compound & symmetry & case & expt. & method & remark & average volume per atom [Å³ per atom] \\
\hline
AlGe2Sb & I-42d & +1.6% biaxial strain in the (001) plane & - & MS1 & - & 27 \\
SrCd$_2$C$_3$N$_6$ & No. 12 & - & - & LDA & - & 13 \\
Cu$_2$O & No. 63 & - & Cu2O (Pn-3m): volume = 12.97 Å³/atom (diffraction) & r2SCAN+rVV10 & - & 13 \\
CuAgBr$_2$ & No. 115 & - & - & r2SCAN & - & 26 \\
Co$_6$Zn$_3$Si$_2$Ge & No. 65 & +2% biaxial strain in the (001) plane & - & HSE12 & - & 11 \\
Nb$_2$W$_2$C$_3$ & No. 160 & - & - & r2SCAN+rVV10+SOC & - & 12 \\
Cu$_4$MnSe$_4$ & No. 121 & at 8 GPa & - & r2SCAN & - & 18 \\
Sc$_2$FeRuIn$_2$ & No. 38 & +3.6% uniaxial strain along [100] & - & MACE-MPA-0 (machine-learned potential) & - & 19 \\
GaAl$_4$PSb$_4$ & No. 160 & +2% biaxial strain in the (0001) plane & - & MACE-MPA-0 (machine-learned potential) & - & 29 \\
Mg3Hf4Zr2 & P-1 & - & - & mBEEF & - & 22 \\
BaS$_3$ & No. 12 & - & BaS3 (P21212): volume = 24.16 Å³/atom (diffraction) & mBEEF & - & 26 \\
Ba2MnTeO6 & Fm-3m & - & volume = 13.84 Å³/atom (100 K, diffraction) & PBEsol & not the ground state & 14 \\
B1 InN & - & - & InN (P63mc): volume = 15.39 Å³/atom (diffraction) & MS-B86bl & - & 13 \\
MgTaPt$_2$ & No. 123 & - & - & HSE06 & - & 16 \\
InAl$_2$P$_2$As & No. 119 & -4.5% biaxial strain in the (110) plane & - & r2SCAN & - & 22 \\
YPdLi$_4$ & No. 216 & - & - & r2SCAN+SOC & - & 17 \\
β-MoGe$_2$ & - & -0.8% uniaxial strain along [001] & unstrained MoGe2 (Pnma): volume = 15.65 Å³/atom (diffraction) & OFR2 & - & 15 \\
NbPt$_2$ & No. 71 & +1.6% biaxial strain in the (001) plane & unstrained NbPt2 (Immm): volume = 15.60 Å³/atom (diffraction) & HSE06 & - & 16 \\
BaPbMgO$_2$Br$_2$ & No. 8 & - & - & r2SCAN & - & 23 \\
Sc3Pd2Zn & P4/mmm & - & - & vdW-DF3-opt1 & - & 18 \\
Ca$_2$La$_4$CoNi$_3$ & No. 8 & -2% biaxial strain in the (001) plane & - & HSE06 & - & 26 \\
In$_2$SbGaAlAs$_5$ & No. 8 & - & - & BEEF-vdW & - & 28 \\
BaHfAs$_2$O$_8$ & No. 12 & at 16 GPa & - & r2SCAN+D3(BJ)-ATM & - & 12 \\
BeZn$_2$Te$_3$ & No. 44 & - & - & PBEsol & - & 26 \\